crystal  space group  system  experimental value  theory  remark  result
germanium  -  -  volume = 22.64 Å³/atom (298 K, diffraction)  DFT-PBE  -  volume per atom 23.9 A^3/atom
zirconium diboride  P6/mmm  at the lattice parameters of TaB$_{2}$  -  PW91  -  electronic DOS in a window of about ±0.2 eV centered on the Fermi energy 0.100 states/eV per atom
ZnCuSi  P-62m  -  -  SevenNet-0 (machine-learned potential)  -  lowest zone-centre optic mode frequency (negative when imaginary) 48.53 cm-1
Fe$_{4}$Co$_{5}$Pt  Cmmm  +0.5% [001] uniaxial strain  -  DFT-PBEsol  -  electronic DOS in a window of about ±0.2 eV centered on the Fermi energy 0.962 states/eV per atom; spin polarization around the Fermi energy -64.15 %; maximum site-projected spin moment 2.581 μ_B; E$_{strained}$ − E$_{unstrained}$ 0.183 meV per atom; uniaxial stress (+ tensile, − compressive) 1.150 GPa
SiSSe  P3m1  -  -  r2SCAN+D3(BJ)-ATM  -  lowest zone-centre optic mode frequency (negative when imaginary) 181.8 cm-1; direction-averaged optical dielectric constant 7.154; orientationally averaged refractive index in the long-wavelength limit 2.675
Ni$_{7}$Au  P4/mmm  -1.5% (001) biaxial strain  -  DFT-PBE  -  electronic DOS in a window of about ±0.2 eV centered on the Fermi energy 1.745 states/eV per atom; spin polarization around the Fermi energy -79.45 %; maximum site-projected spin moment 0.667 μ_B; E$_{strained}$ − E$_{unstrained}$ 3.262 meV per atom; average in-plane stress (tensile positive) -2.961 GPa
MnNiCl$_{4}$  -  nanosheet, at the lattice parameters of CdNiCl$_{4}$  -  DFT-PBE  -  E$_{vac}$ − E$_{CBM}$ 5.52 eV
ordered Cd$_{0.5}$Zn$_{0.5}$Te  P-4m2  -  -  DFT-PBEsol  -  crystal density 5.806 g/cm^3; average distance from each atom to its closest neighbor 2.685 Å; a-axis lattice constant 4.426 Å; lattice parameter c 6.323 Å; ⟨d⟩ from the Te site to its 4 NNs 2.721 Å
Re$_{3}$Fe$_{3}$Pt$_{2}$  Amm2  -4.5% [001] uniaxial strain  -  DFT-PBE  -  electronic DOS in a window of about ±0.2 eV centered on the Fermi energy 0.756 states/eV per atom; spin polarization around the Fermi energy 38.58 %; maximum site-projected spin moment 1.857 μ_B
CoPtNi$_{2}$  Pmmm  -  -  EAM (force field)  -  arithmetic mean of the Voigt and Reuss shear moduli 61.41 GPa; Hill Young's modulus E$_{H}$ 166.8 GPa; ν$_{VRH}$ 0.358; polycrystalline longitudinal sound velocity 4.578 km s⁻¹; polycrystalline transverse sound velocity 2.151 km s⁻¹; θ$_{D}$^el 318.3 K
lanthanum monotelluride  Fm-3m  at the lattice parameters of LaSe  -  WC  -  electronic DOS in a window of about ±0.2 eV centered on the Fermi energy 0.523 states/eV per atom; average Fermi velocity 8.367 10⁵ m/s
Zn$_{2}$InAl$_{3}$O$_{8}$  Cm  -  -  PBE+D3(BJ)  doubtful: it includes the strain energy of another functional's geometry  formation enthalpy -2.27 eV/atom